According to SevenNet-l3i5 (machine-learned potential), Ag1 Hf2 In1 O6 (space group P4/mmm, No. 123) has a formation energy of -2.2 eV per atom.

At the DFT-r2SCAN level, C1 N2 Ta3 (space group Amm2, No. 38) shows a formation energy of -1.1 eV per atom.

At the DFT-PBE level, lithium tantalate (space group Cmcm, No. 63) shows a formation energy of -2.6 eV per atom. As measured, LiTaO3 (rhombohedral, R3c) has a formation enthalpy of -1416 kJ/mol, or -2.935 eV/atom (powder, 298 K, oxide melt solution calorimetry with thermochemical cycle).

According to DFT-PBEsol, SnGe5Te6 (space group Pm) has a formation energy of -0.1 eV per atom.

According to RPBE, ordered In0.5Ga2.5P2 (space group R3m, No. 160) has a formation energy of -0.3 eV per atom.

At the MACE-MPA-0+D3(BJ) (machine-learned potential) level, Ga1 In1 O3 (space group Cm, No. 8) shows a formation energy of -1.9 eV per atom.

At the SCAN level, zirconium monogermanide (space group Fm-3m, No. 225) shows a formation energy of -0.9 eV per atom.

According to PET-MAD-S 1.6 (machine-learned potential), Al1 In3 N6 Sc2 (space group Fmmm, No. 69) (Fmmm order with 50% unlike pairs) has a formation energy of -0.9 eV per atom.

According to PBE+D3(BJ), SrAl3Ga (space group Cmmm) (remark: doubtful: it includes the strain energy of another functional's geometry) has a formation energy of -0.3 eV per atom.

At the DFT-PBEsol level, Ge2 Pt1 Zn1 (space group Pnnm, No. 58) shows a formation energy of -0.2 eV per atom.

According to DFT-PBEsol, TiTaRuAl (space group P4mm) (remark: doubtful: it includes the strain energy of another functional's geometry) has a formation energy of -0.3 eV per atom.

At the PET-OMat-S (machine-learned potential) level, titanium arsenide (space group P6_3/mmc, No. 194) (started as P63/mmc) shows a formation energy of -0.9 eV per atom.

According to optB88-vdW, In2Ga2SSe3 (space group P3m1) (remark: doubtful: it includes the strain energy of another functional's geometry) has a formation energy of -0.6 eV per atom.

At the SevenNet-l3i5 (machine-learned potential) level, scandium tantalate (space group P-4m2, No. 115) shows a formation energy of -3.0 eV per atom.

At the DFT-PBE level, Ge1 Ni3 Si3 V1 (space group Pm, No. 6) shows a formation energy of -0.3 eV per atom.

According to DFT-PBE, zinc oxide (remark: doubtful: it includes the strain energy of another functional's geometry) has a formation energy of -1.4 eV per atom. In experiments on it, the formation enthalpy is -348 kJ/mol (298 K).

At the DFT-PBEsol level, Co2 Fe1 Pd1 (space group P2_1/m, No. 11) shows a formation energy of 0.1 eV per atom.

According to DFT-PBEsol, ordered W0.75Mo0.25O3 (space group P4mm, No. 99) has a formation energy of -2.2 eV per atom.

At the PBE+U level, F9 Na1 Pb1 V2 (space group C2/c, No. 15) shows a formation energy of -3.1 eV per atom.

At the DFT-r2SCAN level, Ti3CN2 (space group C2/c) shows a formation energy of -1.7 eV per atom.

At the MACE-MPA-0 (machine-learned potential) level, Ge1 Sr3 Te1 (space group P3m1, No. 156) shows a formation energy of -0.8 eV per atom.

At the revPBE level, Ge1 Mn1 O4 (space group Cmmm, No. 65) (remark: not the ground state; doubtful: it includes the strain energy of another functional's geometry) shows a formation energy of -1.5 eV per atom.

At the RPBE level, Sn5Si7 (space group Cm) (remark: doubtful: it includes the strain energy of another functional's geometry) shows a formation energy of 0.2 eV per atom.

At the DFT-r2SCAN level, Pt1 Se1 (space group P4_2/mmc, No. 131) shows a formation energy of -0.4 eV per atom.